DFT results

According to SevenNet-0 (machine-learned potential), BeMg3Hg3Te7 (space group R3m) has a shear modulus (VRH average) of 9.95 GPa, a polycrystalline Young's modulus (Hill) of 27.25 GPa, a single-crystal elastic constant C11 of 45.31 GPa, a single-crystal elastic constant C12 of 26.52 GPa, a single-crystal elastic constant C13 of 26.88 GPa and a single-crystal elastic constant C33 of 65.49 GPa. At the DFT-LDA level, Cd2SrAs2 (space group P-3m1) shows a lowest ω_opt(Γ) (< 0 if imaginary) of 65.34 cm-1. At the DFT (r2SCAN) level, Pd2TiZrSi4 (space group Pm) shows a mean atomic volume of 16 Å³ per atom. At the DFT (PBE) level, GaMnNi2 (space group Fm-3m) shows a net magnetic moment μ of 1.0 Bohr magnetons per atom. When it is measured, the saturation moment per atom is 1.04 μB (L21, spontaneous magnetisation at 4.2 or 5 K). At the DFT (PBEsol) level, Au3InSb (space group P2/m) (-3% uniaxial strain along [001]) shows a mean atomic volume of 21 Å³ per atom. According to DFT (PBEsol), FeNdO3 (space group Pm-3m) (pressurized to 10 GPa) (remark: not the ground state) has a cell length a of 3.710 Å, a D_calc of 8.066 g/cc, a mean nearest-neighbour distance of 2.009 Å, a smallest first-neighbour distance of neodymium of 2.623 Å, a maximum first-shell Nd–neighbour separation r_max of 2.623 Å and a relative volume variation of -4.485 %. As measured, FeNdO3 (orthorhombic perovskite, Pnma) at ambient pressure has a density of 6.97 g/cm³ (X-ray density). At the DFT (PBEsol) level, FePdPt2 (space group Pmmm) shows a maximum first-shell Pt–neighbour separation r_max of 2.723 Å. At the PBE+D3(BJ) level, Sn4S7Se (space group Pm) (-1.5% strain applied along the [100] axis) shows an E_strained − E_unstrained of 1.867 meV atom⁻¹ and an applied uniaxial stress (σ > 0 for tension) of -1.710 GPa. At the SevenNet-0 (machine-learned potential) level, 2H-InAs (biaxial ε∥ = -0.5%, (0001) plane) shows a mean atomic volume of 29 Å³ per atom. Measurements on unstrained InAs (F-43m) find a volume of 27.79 Å³/atom (diffraction). At the DFT-LDA level, Ti2CrMn (space group Fm-3m) (remark: without LO-TO splitting) shows a highest optical phonon frequency at Γ of 280 cm-1. According to r²SCAN+rVV10, NbInAg2O5 (space group P4mm) has a calculated direct gap Eg,dir of 0.429 eV. According to DFT (r2SCAN), Re3Bi2S3 (space group P-62m) has a density of states within about 0.2 eV of the Fermi energy of 0.787 states/eV per atom. At the PET-OMAD-S+D3(BJ) (machine-learned potential) level, scheelite-type NaO4I (space group I41/a) (-3% biaxial strain in the (001) plane) shows a mean atomic volume of 13 Å³ per atom. In experiments on unstrained NaO4I (I41/a), the volume is 14.18 Å³/atom (diffraction). At the B3LYP level, Zn4CdSe5 (space group R3m) shows a calculated direct gap Eg,dir of 2.214 eV. As measured, Cd0.2Zn0.8Se (alloy, zincblende, F-43m) has a band gap of 2.37 eV (film, 300 K, spectroscopic ellipsometry). At the DFT (PBE) level, ZnCd4Te5 (space group Imm2) shows an electron effective mass of 0.06 m_e. According to EAM (force field), Co2Cu (space group P-3m1) has a mean atomic volume of 11 Å³ per atom.